According to r2SCAN+rVV10, CdI2-type platinum diselenide (remark: doubtful: it relaxed to a cell whose proportions differ from the given one's by over 8%) has a density of states within about 0.2 eV of the Fermi level of 0.112 states/eV per atom. At the PET-MAD-S 1.6 (machine-learned potential) level, CoNi3Si8 [R-3m] (biaxially strained by +0.5% in the (0001) plane) shows a volume of 13 Å³ per atom. At the PBE level, potassium hexachloromolybdate(III) [Fm-3m] shows a net magnetic moment of 0.3 μB per atom. According to optB88-vdW, Al2LaO6Y [P4/mmm] (remark: doubtful) has a hole mass (harmonic mean over directions) of 0.881 m_e. According to mBJ, AuCuNa2O4 [Amm2] has a mean electron effective mass of 1.74 electron masses. According to MACE-MPA-0 (machine-learned potential), C2N3Ti5 [I4/mmm] has a shear modulus (Hill average) of 192.6 GPa, a Young's modulus (Hill average) of 465.5 GPa, an elastic constant C11 of 518.5 GPa, an elastic constant C12 of 174.2 GPa, an elastic constant C13 of 108.6 GPa and an elastic constant C33 of 573.2 GPa. When TiC0.40N0.60 (alloy, Fm-3m) is measured, the shear modulus is 199 GPa (296 K, surface Brillouin scattering). When TiC0.40N0.60 (rocksalt (B1), Fm-3m) is measured, the Young's modulus is 473 GPa (ceramic, 296 K, surface Brillouin scattering). According to PBEsol, AuPSr2 [Cmcm] has a volume of 30 Å³ per atom. According to PBEsol, 2H delafossite copper gallium oxide has a mean electron effective mass of 0.44 electron masses.